Calculated properties

Calculations on AgPbBr3 (Pm) (+2.4% biaxial strain in the (001) plane) with DFT-r2SCAN yield a longest Br–X distance (X = first-shell neighbor) of 3.287 Å.
Calculations on CaAlNO (Pmc21) with DFT-r2SCAN yield an E_f of -2.22 eV/atom.
With DD-r2SCANH, we obtain for TeAsBr (P3m1) (in the unit cell of TeAsCl) a calculated minimum direct energy gap of 1.323 eV.
With vdW-DF-cx, we obtain for CdZn3S3Se (R3m) (+3% shear strain between [0001] and [11-20]) a strain energy per atom of 1.158 meV atom⁻¹ and a τ of 0.581 GPa.
Calculations on CsICl6 (R-3m) with EV93 yield a calculated E_gap of 2.36 eV.
With rVV10, we obtain for InAlTe3 (Cmc21) an E_f of -0.31 eV/atom.
With DFT-HSE06, we obtain for MgTl2SiSe4 (I-42m) (+2% biaxial strain in the (001) plane) a calculated E_gap of 1.21 eV.
With DFT-r2SCAN, we obtain for Mn4GaAl (Cmmm) a volume per atom of 11.3 Å^3/atom.
With DFT-HSE06, we obtain for SrCo2P2 (P3221) a volume per atom of 15.8 Å^3/atom. When SrCo2P2 (I4/mmm) is measured, the volume is 16.71 Å³/atom (diffraction).
Calculations on tetragonal potassium metaniobate (-4.5% axial strain in the [001] direction) with DFT (LDA) (remark: without LO-TO splitting) yield an ω_max(Γ) of 638 cm-1. Measurements on unstrained KNbO3 (orthorhombic perovskite, Amm2) find a highest zone-centre phonon of 602 cm⁻¹ (ceramic, 300 K, Raman scattering).
With RPA@r2SCAN, we obtain for TiOsTl2 (F-43m) an E_f of 0.65 eV/atom.
With AM05, we obtain for CaAg2In (P4/mmm) (remark: doubtful) a Fermi velocity averaged over the Fermi surface of 7.554 10⁵ m/s.
Calculations on disodium disulfide (P-6m2) with PET-OMAD-S (machine-learned potential) yield a volume per atom of 22.3 Å^3/atom. When NaS (R-3m) is measured, the volume is 26.23 Å³/atom (diffraction).
Calculations on rock-salt scandium(III) nitride (Fm-3m) (under biaxial strain of -3% in the (110) plane) with DFT-HSE06 (remark: without LO-TO splitting) yield an ω_max(Γ) of 405 cm-1. In the lab, ScN (Fm-3m) shows a highest zone-centre phonon of 340.7 cm⁻¹ (film, spectroscopic ellipsometry).
With DFT-HSE06, we obtain for NaGaSnO4 (I-4) a calculated E_gap of 4.16 eV.
Calculations on Al3B2As5 (R3m) (-2.4% biaxial strain in the (10-10) plane) with DFT-PBEsol yield a strain energy per atom of 13.87 meV atom⁻¹ and a mean in-plane normal stress in the tension-positive convention of -4.992 GPa.
Calculations on potassium tin tribromide (R3c) with PET-OMat-S (machine-learned potential) yield an E_f of -1.32 eV/atom.
Calculations on TiNiCoAl (F-43m) (under 8 GPa pressure) with SevenNet-l3i5 (machine-learned potential) yield a lowest optical phonon frequency at Γ (imaginary shown as negative) of 96.15 cm-1.
Calculations on Al2NP (P3m1) (under biaxial strain of +1% in the (0001) plane) with DFT-PBEsol yield a volume per atom of 15.2 Å^3/atom.
Calculations on CdZnS2 (P3m1) with PET-MAD-S 1.6 (machine-learned potential) yield an E_f of -0.89 eV/atom.
Calculations on Ca2ZnTe2S (Immm) with BEEF-vdW yield a calculated E_gap of 0.68 eV.
Calculations on Nb2Ta3 (C2/m) with DFT-r2SCAN yield a lowest optical phonon frequency at Γ (imaginary shown as negative) of 71.71 cm-1.
Calculations on dialuminum trisulfide (R-3) with r2SCAN+rVV10 yield a volume per atom of 17.5 Å^3/atom.
With rVV10, we obtain for LaHBrI (R3m) a C13 of 10.45 GPa, a C33 of 33.06 GPa, a C44 of 7.75 GPa and a polycrystalline Poisson's ratio ν (Hill average) of 0.259.